Sn2TeS2 [C2/m, #12] / r²SCAN+rVV10 / speed of sound (shear waves, polycrystal) 1.716 km s⁻¹ / Debye temperature from elastic constants 192.5 K
MnFeF6 [R-3] / DFT (PBEsol) (remark: not the ground state) / speed of sound (shear waves, polycrystal) 2.695 km s⁻¹ / Debye temperature from elastic constants 361.9 K
MgZnCd5O7 [Cm, #8] / MACE-MPA-0 (machine-learned potential) / speed of sound (shear waves, polycrystal) 2.023 km s⁻¹ / Debye temperature from elastic constants 273.0 K
Ta4NbMo7 [I4/mmm] / SevenNet-0 (machine-learned potential) / speed of sound (shear waves, polycrystal) 1.729 km s⁻¹ / Debye temperature from elastic constants 228.3 K
CuAgHgGeS3Te [P1] / DFT (PBEsol) / speed of sound (shear waves, polycrystal) 1.806 km s⁻¹ / Debye temperature from elastic constants 213.3 K
ordered ZnGe0.5Si0.5Sb0.5As1.5 [P1, #1] / MACE-MPA-0 (machine-learned potential) / speed of sound (shear waves, polycrystal) 2.343 km s⁻¹ / Debye temperature from elastic constants 269.7 K
SnPbTi2O6 [I4mm, #107] / PET-OMAD-S (machine-learned potential) / speed of sound (shear waves, polycrystal) 2.413 km s⁻¹ / Debye temperature from elastic constants 341.1 K
LiMg3Zn6Al2 [R3m, #160] / MACE-MPA-0 (machine-learned potential) / speed of sound (shear waves, polycrystal) 2.692 km s⁻¹ / Debye temperature from elastic constants 347.0 K
Sn2Si2CGe3 [Amm2, #38] / DFT (PBEsol) / speed of sound (shear waves, polycrystal) 2.845 km s⁻¹ / Debye temperature from elastic constants 338.0 K
HgScOSe [C2/m, #12] / DFT (r2SCAN) / speed of sound (shear waves, polycrystal) 1.740 km s⁻¹ / Debye temperature from elastic constants 215.4 K
Cu6SnWSe4S4 [Imm2, #44] / DFT (PBEsol) / speed of sound (shear waves, polycrystal) 2.016 km s⁻¹ / Debye temperature from elastic constants 245.8 K
CsKNaAu3Bi2 [R3m] / PET-OMAD-S (machine-learned potential) / speed of sound (shear waves, polycrystal) 1.016 km s⁻¹ / Debye temperature from elastic constants 108.6 K
ordered Zn0.5Hg0.5S0.25Se0.5Te0.25 [Pmm2, #25] / PET-OMAD-S (machine-learned potential) / speed of sound (shear waves, polycrystal) 1.690 km s⁻¹ / Debye temperature from elastic constants 191.2 K
ordered CsAu3Se1.5S0.5 [Cm, #8] / DFT (r2SCAN) / speed of sound (shear waves, polycrystal) 0.814 km s⁻¹ / Debye temperature from elastic constants 86.24 K
Na2ScAsS4 [P2/m, #10] / DFT (PBEsol) / speed of sound (shear waves, polycrystal) 3.378 km s⁻¹ / Debye temperature from elastic constants 412.6 K
LaZnCd [P63/mmc, #194] / hybrid DFT (HSE06) / speed of sound (shear waves, polycrystal) 1.844 km s⁻¹ / Debye temperature from elastic constants 208.6 K
Ge2SO3 [P21, #4] / SevenNet-0 (machine-learned potential) / speed of sound (shear waves, polycrystal) 2.313 km s⁻¹ / Debye temperature from elastic constants 288.6 K
Ba4SeS3I4 [C2, #5] / DFT (PBEsol) / speed of sound (shear waves, polycrystal) 1.432 km s⁻¹ / Debye temperature from elastic constants 145.0 K
HfSiGe2O8 [Cmmm, #65] / DFT (PBEsol) / speed of sound (shear waves, polycrystal) 4.424 km s⁻¹ / Debye temperature from elastic constants 685.5 K
CoSi (cobalt monosilicide) [C2/m, #12] / DFT (r2SCAN) / speed of sound (shear waves, polycrystal) 2.855 km s⁻¹ / Debye temperature from elastic constants 420.5 K; vs experiment: CoSi (P213): Debye temperature 625 K (single crystal, from elastic constants, from measured low-temperature elastic constants)
CsAgSn2O3 [C2, #5] / DFT (PBEsol) / speed of sound (shear waves, polycrystal) 1.307 km s⁻¹ / Debye temperature from elastic constants 153.7 K
ordered Ba0.5Sr0.5Mg2Cu2 [Cmmm, #65] / PET-OMat-S (machine-learned potential) / speed of sound (shear waves, polycrystal) 2.011 km s⁻¹ / Debye temperature from elastic constants 235.2 K
CuPd2Sn [P4/mmm, #123] / DFT (PBEsol) / speed of sound (shear waves, polycrystal) 2.276 km s⁻¹ / Debye temperature from elastic constants 308.4 K
Co2Ir2Sb4TeSe3 [P1] / DFT (PBEsol) / speed of sound (shear waves, polycrystal) 2.919 km s⁻¹ / Debye temperature from elastic constants 360.3 K